Compound, Space group, Case, Method, Remark, Result, experimental value
dicobalt nitride, Pnnm, -, PBEsol, -, lattice parameter a 4.222 Å; unit-cell edge length b 4.485 Å; c-axis length 2.792 Å; mass density 8.284 g cm⁻³; mean nearest-neighbour (NN) spacing 1.848 Å; smallest interatomic separation 1.848 Å, "a = 4.606 Å (X-ray powder photographs, on the paper's own axes), density = 7.66 g/cm³ (X-ray density)"
ScBiSe, P4/nmm, "neutral O at an interstitial site (Oᵢ), relative to the pure elements, supercell of 24 atoms", MACE-MPA-0 (machine-learned potential), -, ΔE_f -3.68 eV, -
GaSF, -, 2D form, r2SCAN, doubtful, electron affinity 3.31 eV, -
TaW₂Mo₈, C2/m, "(110) face, 8.3 Å thick", PBEsol, -, work function 4.21 eV, -
TaPt₆Ga, P4/mmm, "neutral Pt vacancy (V_{Pt}) (next to 4 Ga and 8 Pt), relative to the pure elements, supercell of 32 atoms", r²SCAN+SOC, doubtful: it includes the strain energy of another functional's geometry, ΔE_f 1.18 eV, -
barium calcium tungstate, C2/m, -, PET-OMat-S (machine-learned potential), -, volume per atom 15.5 A^3/atom, Ba2CaWO6 (I4/m): volume = 14.81 Å³/atom (diffraction)
Bi₂SSe₂, C2/m, -, PET-OMat-S+D3(BJ) (machine-learned potential), -, G_VRH 18.52 GPa; VRH Young's modulus 47.44 GPa; VRH Poisson's ratio 0.281, -
K3Mg2ZnAs3O12, C2, -, HSE06, -, calculated band gap 5.50 eV, -
Zr₂PtGa₃, P6₃/mmc, "neutral Ga vacancy (V_{Ga}), 36 atoms per supercell", PBEsol, -, N(E) within ~0.4 eV of E_F 0.816 states/eV per atom, -
Mg4SiGe, P4/mmm, -, vdW-DF, -, enthalpy of mixing ΔH_mix from the Fm3̄m end members Mg₂Ge and Mg₂Si 0.301 meV per atom, -
La4AuAg2Ga, R-3m, "(10-10) surface, 7.6 Å film", r2SCAN, -, mean nearest-neighbour (NN) spacing 3.106 Å; height difference between the highest and lowest nuclei in the film 6.166 Å; smallest interatomic separation 3.016 Å, -
Pd₅SnSe₂, I4/mmm, "2D form, thickness 1 layer", r²SCAN+D3(BJ), -, work function 5.01 eV, -
Sn₂TeS₆, P3̄1m, "2D form, thickness 1 layer", rVV10, -, cleavage energy 0.34 J/m2, -
Cs₂IrCl₄Br₂, I4/mmm, "(100) face, 7.4 Å thick", HSE06, "doubtful: the cells may be in different spin or electronic states, so their differences needn't come from the stated change", calculated band gap 1.28 eV, -
Y₃Au₂Ga, P4/mmm, "neutral Y self-interstitial (Yᵢ), 24 atoms per supercell", HSE06, -, N(E) within ~0.4 eV of E_F 0.440 states/eV per atom, -
Sc₂InAlN₄, P4/mmm, "(110) face, 11.1 Å thick", r²SCAN+D3(BJ)-ATM, -, surface energy 1.21 J/m2, -
La₃Al₂Sn₂, Immm, "(100) face, 4.4 Å thick", HSEsol, -, calculated band gap 0.00 eV, -
Ag₅F₆, C2/m, "(010) face, 9.7 Å thick", PBEsol, -, surface energy 0.65 J/m2, -
BaCaMg, I4mm, "Zn substituting for Mg, 1 in 9", HSE06, -, N(E) within ~0.4 eV of E_F 0.903 states/eV per atom, -
La₂Cu₃AuAs₄, P4̄m2, "neutral La vacancy (V_{La}), relative to the pure elements, supercell of 40 atoms", PET-OMAD-S (machine-learned potential), -, ΔE_f 3.35 eV, -
SrLaCu₂As₂, P3̄m1, "neutral Sr-on-La antisite defect (Sr_{La}), 24 atoms per supercell", HSE06, -, N(E) within ~0.4 eV of E_F 0.267 states/eV per atom, -
Mg₂Cd₃Hg₃Se₂Te₆, P1, -, HSE06, doubtful: it includes the strain energy of another functional's geometry, enthalpy of mixing ΔH_mix from the Cm end members MgCd₃SeTe₃ and MgHg₃SeTe₃ 1.115 meV per atom, -
Y₄Rh₃Pd, P4/mmm, "Pt substituting for Rh (Pt_{Rh}) (site 3 of 3), on 1 of 12 sublattice sites", HSE06, -, ΔE_sub -0.52 eV, -
HfTe₃Se, Ama2, -, PBEsol, -, volume per atom 28.5 A^3/atom, -